DFT results

* tetragonal SrZnIn3 (space group I4mm, tetragonal): r2SCAN meta-GGA magnetic moment per atom 0.0 μB per atom
* cubic CaCeHg2 (space group Fm-3m, cubic): r2SCAN meta-GGA maximum local moment m_max 1.04 μB, absolute DOS spin polarization at E_F 0.0 %
* hexagonal LiBaAs (space group P-6m2, hexagonal): r2SCAN, harmonic r2SCAN first phonon gap ω_top/ω_bottom (no gap = 1) 2.02, highest phonon frequency calculated with r2SCAN 375 cm⁻¹, r2SCAN frequency of the lowest optical mode at Γ (negative values denote imaginary frequencies) 83 cm⁻¹
* alpha-lithium gallate: HSE06 hybrid DFT volume per atom 9 Å3/atom [expt.: LiGaO2 (Pna21): volume 10.75 Å³/atom (diffraction)]
* orthorhombic rubidium lead bromide (space group Cmcm, orthorhombic): r2SCAN+rVV10 ρ_calc 5.00 g cm⁻³, energy relative to competing phases 8 meV per atom, cohesive energy per atom 3.13 eV/atom
* tetragonal sodium hexafluorostannate (space group P4_2/mnm, tetragonal): r2SCAN+rVV10 minimum optical phonon frequency at q = 0 11 cm⁻¹, maximum zone-center phonon frequency with LO-TO splitting 610 cm⁻¹
* L21 Ni2ZrAl: DFT (PBEsol) calculated energy gap 0.0 eV [expt.: band gap 0 eV (Heusler, a metal, no gap)]
* cubic ScNi2Al (space group Fm-3m, cubic): r2SCAN meta-GGA magnetic moment per atom 0.0 μB per atom
* trigonal lithium hexafluorostannate (space group P-31m, trigonal): r2SCAN, of the electrons alone, at long wavelengths index of refraction (n) 1.473, n_max − n_min 0.003
* elpasolite Cs2KAlF6, gap: HSE06, wavelength: 193, thickness: 500: r2SCAN meta-GGA calculated E_P at the smallest direct gap 0.00 eV
* cubic potassium hexafluorotantalate (space group Fm-3m, cubic): DFT (PBEsol) low-frequency dielectric constant 4
* tetragonal lithium scandate (space group I4_1/amd, tetragonal): r2SCAN meta-GGA ρ_calc 3.44 g cm⁻³, energy relative to competing phases -67 meV per atom, cohesive energy per atom 6.07 eV/atom